Formula & Space group & Case & experiment & Theory & Remark & Result \\
\hline
K2As2SnS6 & P-3 & Cl substituting for S, 16.7% Cl & - & DFT-PBEsol & - & lattice parameter c 7.097 Å; doped-site bond distance d$_{avg}$, averaged over the 2 nearest neighbours 2.824 Å; volume change per atom 6.227 % \\
HfTiGe2O8 & Immm & neutral O vacancy (next to 2 Ge and 1 Ti), 36-atom cell, from the pure elements & - & DFT-PBE & doubtful: it includes the strain energy of another functional's geometry & formation energy E$_f$ 4.02 eV \\
Nb2TiVSe8 & C2/m & - & - & DFT-PBE & doubtful: it includes the strain energy of another functional's geometry & ΔE$_f$ -0.72 eV atom⁻¹ \\
MgTe (magnesium telluride) & F-43m, cubic & - & band gap = 3.5 eV (quoted in the Experimental column of Table 1) & HSE06@PBE & - & theoretical largest gap near E$_F$ 3.082 eV; theoretical energy of the lowest unoccupied state relative to the highest occupied state 3.082 eV \\
AlSe (aluminum selenide) & C2/m, monoclinic & isolated sheet, 1-layer & - & HSE06@PBE & - & theoretical energy band gap 2.33 eV \\
L12 Pd3Fe & Pm-3m & (111) surface, 11.2 Å film & - & MACE-MPA-0 (machine-learned potential) & - & surface energy 1.42 J m-2 \\
ZrTaSnS6 & - & sheet & - & MACE-MPA-0 (machine-learned potential) & - & ΔE$_f$ -0.96 eV atom⁻¹ \\
beta-RuP4 & P-1 & (010) surface, 13.2 Å film & bulk RuP4 (h, triclinic, P-1): band gap = 0.64 eV (powder, 400 to 550 K, thermal gap, twice the resistivity activation energy, resistivity vs temperature) & DFT-PBE & doubtful: the gap is so narrow that the bands may be crossed or inverted & theoretical smallest valence-to-conduction band gap at the same k-point 0.302 eV \\
ZrO$_2$ (zirconium oxide) & P4$_2$/nmc, tetragonal & (100) face, slab thickness = 10.8 Å & - & DFT (LDA) & - & ionization potential 6.13 eV \\
TiVSi4 & Amm2 & - & - & MACE-MPA-0 (machine-learned potential) & without LO-TO splitting & top zone-centre optical mode 418 cm^-1 \\
PbCdSe$_2$ (lead cadmium selenide) & P3m1, trigonal & neutral Cd antisite on the Pb site (Cd$_{Pb}$) (site 2 of 2), 32 atoms per supercell & - & HSE06@PBE & - & theoretical largest gap near E$_F$ 1.407 eV; theoretical energy of the lowest unoccupied state relative to the highest occupied state 1.407 eV \\
In3GaP4 & Amm2 & Fe substituting for Ga, 1 in 4 & - & DFT (r2SCAN) & - & net spin magnetic moment per cell 5 μ_B; maximum site-projected spin moment 3.400 μ_B \\
Cu6Br5Cl & P31m & - & - & DFT (LDA) & - & ΔE$_f$ -0.43 eV atom⁻¹ \\
AlGaPSb & R3m, rhombohedral & Pb at the Ga position (Pb$_{Ga}$), on 1 of 7 sublattice sites & - & DFT-PBEsol & - & density of electronic states g(E) within roughly 0.4 eV on either side of the Fermi level 0.162 states/eV per atom \\
B$_2$PN & Cm, monoclinic & - & - & DFT (LDA) & doubtful & relative permittivity ε$_r$ (electronic contribution, averaged over directions) 8.177; n$_∞$ (orientational average) 2.860 \\
zinc-blende GaN & F-43m & (110) surface, 8.1 Å film & GaN (P63mc): ionisation energy = 7.5 eV (p-type; sum of electron affinity and band gap) & HSE06@PBE & - & ionization potential 6.64 eV \\
ScTaO$_4$ (scandium tantalum oxide) & Pc, monoclinic & neutral missing Ta atom (v$_{Ta}$), 24 atoms per supercell & - & RPBE & - & net spin magnetic moment per cell 1 μ_B; maximum site-projected spin moment 0.582 μ_B \\
GaBP2 & P3m1 & Mg substituting for Ga, 1 in 9 & - & PET-OMat-S (machine-learned potential) & - & substitution energy E$_{sub}$ 0.73 eV \\
intermetallic WMo$_3$ & Cmmm, orthorhombic & - & - & DFT (r2SCAN) & - & density of electronic states g(E) within roughly 0.2 eV on either side of the Fermi level 0.540 states/eV per atom; Fermi-surface average of v$_F$ 7.716 10⁵ m/s \\
MgZnO$_2$ (magnesium zinc oxide) & R-3m, rhombohedral & Cl at the O position (Cl$_{O}$), in-plane biaxial strain of +2.4%, (0001) orientation (pseudocubic {111}), 1-in-14 substitution & - & WC & - & substitution energy E$_{sub}$ 4.78 eV \\
SnZrN$_2$Cl$_2$ & C2/m, monoclinic & isolated sheet, 1-layer & - & HSE06@PBE & - & theoretical smallest valence-to-conduction band gap at the same k-point 2.852 eV \\
HfZrO$_4$ (hafnium zirconium oxide) & I4$_1$/a, tetragonal & (110) face, slab thickness = 3.6 Å & - & DFT (r2SCAN) & - & surface energy 1.08 J m-2 \\
Mo & Im-3m & (111) surface, 6.3 Å film & Mo (bcc, Im-3m): mean surface energy = 2.2 J/m² & DFT-PBEsol & - & surface energy 3.50 J m-2 \\
SnO$_2$ (tin oxide) & - & slab cut parallel to the (010) plane, t ≈ 12 Å, outermost O atoms replaced with S & - & DFT-PBE & - & WF 5.62 eV \\